Calculated properties

| compound | space group | case | method | remark | result | measured |
|---|---|---|---|---|---|---|
| C2 Ge1 Si3 | C222₁ | (110) face, 9.1 Å film | DFT-PBE | - | calculated Eg (direct) 0.766 eV | - |
| Cd5 S3 Se2 | Cm | neutral Sᵢ center, 30-atom cell, from the pure elements | PET-OMat-S (machine-learned potential) | - | energy of formation 1.4 eV | - |
| As1 In2 P1 | P3m1 | - | DFT (LDA) | - | calculated energy separation between the highest filled and lowest empty states 0.000 eV | - |
| RhCo2 | Immm | (001) surface, 3.8 Å film | DFT-PBEsol | - | maximum spin magnetic moment on a single atom 1.944 μ_B | - |
| Ge1 O4 Zr1 | I4̄m2 | (100) face, 7.7 Å film | DFT-PBEsol | - | valence band maximum below the vacuum level 6.6 eV | - |
| Mg1 O2 Pb1 | P4/nmm | neutral V_{Pb} center, 32-atom cell | DFT-PBEsol | doubtful: the moment doesn't fit the electron count, so bands are partly filled on this k-mesh | calculated largest gap near EF 1.810 eV; calculated energy separation between the highest filled and lowest empty states 0.000 eV | - |
| O5 Ta2 | Cmmm | (010) face, 13.1 Å film | HSE06@PBE | - | conduction band minimum below the vacuum level 4.1 eV | O5 Ta2 (phase not stated): electron affinity 3.2 eV |
| Li2ZrTeO6 | R3 | V substituting for Te, 1 in 4 | DFT-PBEsol | - | net spin magnetic moment per cell 0.999 μ_B; maximum spin magnetic moment on a single atom 0.182 μ_B | - |
| MgZnO2 | Pmn21 | under +2% of biaxial strain in the (001) plane ({0001} on the underlying hexagonal axes) | DFT-PBEsol | - | calculated largest gap near EF 1.802 eV; calculated energy separation between the highest filled and lowest empty states 1.802 eV | Mg0.5Zn0.5O (alloy): band gap 4.5 eV (film, metastable solid solution) |
| As1 Cl2 P1 Sn2 | Pm | nanosheet, 1 layer | r2SCAN+D3(BJ) | doubtful | conduction band minimum below the vacuum level 4.1 eV | - |
| As4 Ga5 P1 | Cm | neutral P_{Ga} center (site 5 of 5), 30-atom cell | DFT-PBE | doubtful | net spin magnetic moment per cell 0.222 μ_B; maximum spin magnetic moment on a single atom 0.028 μ_B | - |
| CdSb-type ZnSb | - | (100) face, 9.4 Å film | LAK | doubtful: it includes the strain energy of another functional's geometry | surface energy 0.3 J m⁻² | - |
| monoclinic ZrO2 | P21/c | (001) surface, 5.3 Å film | rigid-ion Morse (force field) | - | surface energy 2.2 J m⁻² | ZrO2 (monoclinic, P21/c): mean surface energy 1.9 J/m² (surface enthalpy, derived from experimental data) |
| Ga1 Na1 O6 Si2 | C2/c | Cd_{Ga} center, 1 in 4 | DFT-PBEsol | - | a-axis lattice constant 9.723 Å; unit-cell edge length b 8.821 Å; c-axis length 5.329 Å; average distance from the dopant site to its 6 nearest neighbors 2.215 Å; change in average atomic volume 3.148 % | - |
| α-PtO₂ | P3̄m1 | nanosheet, 2 layers | rev-vdW-DF2 | - | cleavage energy 0.4 J m⁻² | - |
| B1 N1 | P6̄m2 | nanosheet, 2 layers | HSE06@PBE | - | calculated band-gap energy 5.7 eV | B1 N1 (P-6m2): optical gap 6.1 eV (film, 1 layer, 10 K, deep-UV reflectance and photoluminescence) |
| Al2 La1 O6 Y1 | Imm2 | - | DFT-PBE | - | a-axis lattice constant 5.341 Å; unit-cell edge length b 7.552 Å; c-axis length 5.358 Å | - |
| B2 Fe1 Ni1 | I4̄m2 | (100) face, 4.4 Å film | DFT-PBE | - | surface energy 2.8 J m⁻² | - |
| Al2 Sb2 Ti1 Zr1 | F222 | - | DFT (LDA) | - | density of states within about 0.4 eV of the Fermi energy 0.478 states/eV per atom | - |
| alpha-Li₂O | - | (111) face, 16.0 Å film | MACE-MPA-0 (machine-learned potential) | - | surface energy 0.4 J m⁻² | - |
| Bi1 Cu1 | P6₃/mmc | Si_{Bi} center, 1 in 16 | DFT-PBE | doubtful: it includes the strain energy of another functional's geometry | substitution energy 0.5 eV | - |
| Bi1 Sb1 Te3 | C2/m | nanosheet, 1 layer | PET-OMat-S+D3(BJ) (machine-learned potential) | - | cleavage energy 0.4 J m⁻² | - |
| N1 Ta1 | - | film, in (101̄0) orientation,, about 8 Å thick, with W for the outermost Ta | DFT-PBEsol | - | density of states within about 0.2 eV of the Fermi energy 0.732 states/eV per atom | - |
| In1 Sb1 | - | (110) face, 9.4 Å film | DFT-PBEsol | - | valence band maximum below the vacuum level 4.5 eV | ionisation energy 4.77 eV (single crystal, (110) face, photoelectric threshold) |